Calculated properties

r²SCAN+SOC run on Ag₅Cu₃ [I4mm, no. 107], (100) facet, slab thickness = 7.9 Å finished: E_vac − EF = 4.23 eV
PET-OMAD-S (machine-learned potential) run on ordered W₀.₅Mo₀.₅GeSi [P4/mmm, no. 123] finished: elastic constant C44 = 146.6 GPa, Poisson's ratio (Voigt–Reuss–Hill average) = 0.196, longitudinal wave velocity of the polycrystalline aggregate = 6.415 km s⁻¹, polycrystalline shear wave velocity = 3.945 km s⁻¹, Debye temperature ΘD from the average sound velocity = 536.9 K
PBEsol run on Y₅PdIn₄ [P4/mmm, no. 123], (110) facet, slab thickness = 7.4 Å finished: γ_surf = 1.06 J m-2
PET-MAD-S 1.6 (machine-learned potential) run on Zr3Rh2AuAl3 [P-62m], (10-10) surface, 6.3 Å film finished: γ_surf = 2.12 J m-2
HSE06 run on Sr₂AgGa [Amm2, no. 38], (010) facet, slab thickness = 6.8 Å finished: DOS near EF (about ±0.2 eV) = 0.630 states/eV per atom
DD-RSH-CAM run on Ga₂Se₂Te [I4₁md, no. 109] finished: theoretical width of the largest electronic gap close to EF = 2.957 eV, theoretical energy separation between the highest filled and lowest empty states = 2.957 eV
r²SCAN+D3(BJ)-ATM run on Nb₃V₈Mo [P3m1, no. 156] finished: DOS near EF (about ±0.4 eV) = 0.818 states/eV per atom
PBEsol run on CoCu₅Al [R3m, no. 160], (112̄0) facet, slab thickness = 5.1 Å finished: spin polarization ratio near the Fermi energy = -34.45 %, maximum site-projected spin moment = 1.850 μB
EV93 run on LuSi₂NbO₈ [I4̄, no. 82], neutral vacant lutetium site, cell size N_atoms = 60 finished: total spin magnetic moment of the cell = 3.003 μB, maximum site-projected spin moment = 0.298 μB
HSE06 run on MgCoGa₂ [P2₁/c, no. 14], (010) facet, slab thickness = 3.6 Å (remark: doubtful: it includes the strain energy of another functional's geometry) finished: γ_surf = 1.25 J m-2
r2SCAN run on elemental rubidium (Rb) [I4/mmm, no. 139], (001) facet, slab thickness = 16.0 Å (remark: doubtful) finished: DOS near EF (about ±0.2 eV) = 1.008 states/eV per atom
r²SCAN+SOC run on Zr₂S [P3̄m1, no. 164], (112̄0) facet, slab thickness = 7.0 Å finished: γ_surf = 1.75 J m-2
HSE06 run on TiTa4Mo5 [P4/mmm], (110) surface, 9.0 Å film finished: theoretical band gap = 0.00 eV
r2SCAN run on YPtAs [P6₃/mmc, no. 194], lanthanum at the yttrium position (site 1 of 2), 1 out of 12 finished: ΔE_sub = -0.23 eV
SevenNet-0 (machine-learned potential) run on KGeTaS₅ [P1̄, no. 2], hafnium at the tantalum position, 1 out of 6 finished: ΔE_sub = -1.12 eV
HSE06 run on Hg₄BiS₂Cl₅ [P2₁, no. 4], zinc at the mercury position (site 2 of 4), 1 out of 8 finished: theoretical width of the largest electronic gap close to EF = 3.276 eV, theoretical energy separation between the highest filled and lowest empty states = 3.276 eV; vs observed: undoped Hg4BiS2Cl5 (P21): band gap = 2.52 eV (powder, diffuse reflectance)